As measured, unstrained C (P63/mmc) has a volume of 8.82 Å³/atom (diffraction). r²SCAN+rVV10 gives graphite (C) (P6_3/mmc, No. 194) ((0001) in-plane biaxial strain of -1.2%) a cell volume per atom of 8.5 Å^3/atom. In the lab, ZnSe (F-43m) at ambient pressure shows a volume of 22.76 Å³/atom (diffraction). AM05 predicts that cubic ZnSe (at p = 2 GPa) has a cell volume per atom of 21.8 Å^3/atom. Experiment gives RuGa (Pm-3m) at ambient pressure a volume of 13.64 Å³/atom (diffraction). DFT-PBE predicts that B2 RuGa (Pm-3m) (at 4.5 GPa) has a cell volume per atom of 13.7 Å^3/atom. As measured, unstrained AuZn (Pm-3m) has a volume of 15.48 Å³/atom (diffraction). PBE+D3 gives CsCl-type AuZn (-0.5% [111] uniaxial strain) a cell volume per atom of 15.8 Å^3/atom. DFT-r2SCAN predicts that intermetallic TiNbRu2 (P4/mmm, No. 123) has a cell volume per atom of 15.1 Å^3/atom. Measurements on KAuF6 (R-3m) find a volume of 14.83 Å³/atom (diffraction). DFT-PBEsol gives the potassium gold fluoride KAuF6 (R-3m, No. 166) a cell volume per atom of 15.4 Å^3/atom. Experiment gives unstrained TiC (Fm-3m) a volume of 10.13 Å³/atom (diffraction). DFT-r2SCAN gives B1 TiC ((110) in-plane biaxial strain of -0.8%) a cell volume per atom of 10.0 Å^3/atom. In experiments on unstrained Na2S (Fm-3m), the volume is 23.39 Å³/atom (diffraction). rVV10 gives antifluorite Na2S ((001) in-plane biaxial strain of -2%) a cell volume per atom of 22.4 Å^3/atom. Experiment gives unstrained Cd (P63/mmc) a volume of 21.59 Å³/atom (diffraction). DFT-PBE predicts that hcp Cd ((10-10) in-plane biaxial strain of +0.75%) has a cell volume per atom of 22.2 Å^3/atom. r²SCAN+D3(BJ) predicts that ordered Ge0.5Si0.5C (P-6m2, No. 187) has a cell volume per atom of 15.0 Å^3/atom. MACE-MPA-0 (machine-learned potential) predicts that the scandium gallium nitride Sc2GaN3 (I4/mmm, No. 139) (-4.5% [001] uniaxial strain) has a cell volume per atom of 10.9 Å^3/atom. DFT-PBEsol predicts that gamma-TiAl ((001) in-plane biaxial strain of -1.5%) has a cell volume per atom of 15.6 Å^3/atom. Experimentally, unstrained GaAs (F-43m) has a volume of 22.59 Å³/atom (diffraction). GFN1-xTB (tight binding) gives zinc-blende GaAs (F-43m, No. 216) (-1.2% [110] uniaxial strain) a cell volume per atom of 24.0 Å^3/atom. SevenNet-l3i5 (machine-learned potential) predicts that D022 TiAl3 (I4/mmm) (+1.5% biaxial strain in the (001) plane) has a cell volume per atom of 16.2 Å^3/atom. In the lab, SiO2 (P3221) at ambient pressure shows a volume of 12.56 Å³/atom (diffraction). DFT-r2SCAN gives β-cristobalite SiO2 (I-42d, No. 122) (at p = 8 GPa) a cell volume per atom of 11.7 Å^3/atom. As measured, Na (Im-3m) has a volume of 37.71 Å³/atom (5 K, diffraction). EAM (force field) gives Na (Im-3m, No. 229) a cell volume per atom of 39.5 Å^3/atom. Experiment gives PdSb (P63/mmc) a volume of 20.10 Å³/atom (diffraction). DFT-PBEsol predicts that sudburyite (PdSb) (P6_3/mmc, No. 194) has a cell volume per atom of 20.2 Å^3/atom. DFT-PBEsol gives GaBAs2 (R3m, No. 160) a cell volume per atom of 18.0 Å^3/atom. Experiment gives CsCl (Pm-3m) a volume of 34.84 Å³/atom (diffraction). DFT-PBE predicts that α-CsCl (Pm-3m) has a cell volume per atom of 37.0 Å^3/atom. vdW-DF-C09 predicts that Pt2Al3 (P-3m1) has a cell volume per atom of 16.2 Å^3/atom. In the lab, InP (F-43m) shows a volume of 25.27 Å³/atom (diffraction). GFN1-xTB (tight binding) gives zinc-blende InP (F-43m, No. 216) a cell volume per atom of 26.7 Å^3/atom. Experiment gives LiPd (P-6m2) a volume of 13.70 Å³/atom (diffraction). DFT-r2SCAN predicts that intermetallic LiPd (P-6m2, No. 187) has a cell volume per atom of 13.7 Å^3/atom. As measured, Ta (Im-3m) has a volume of 18.06 Å³/atom (diffraction). DFT-PBE predicts that Ta (Im-3m, No. 229) has a cell volume per atom of 18.3 Å^3/atom. As measured, unstrained Hf2Au (I4/mmm) has a volume of 20.19 Å³/atom (diffraction). DFT-r2SCAN predicts that intermetallic Hf2Au (I4/mmm, No. 139) ((001) in-plane biaxial strain of +1.6%) has a cell volume per atom of 20.5 Å^3/atom.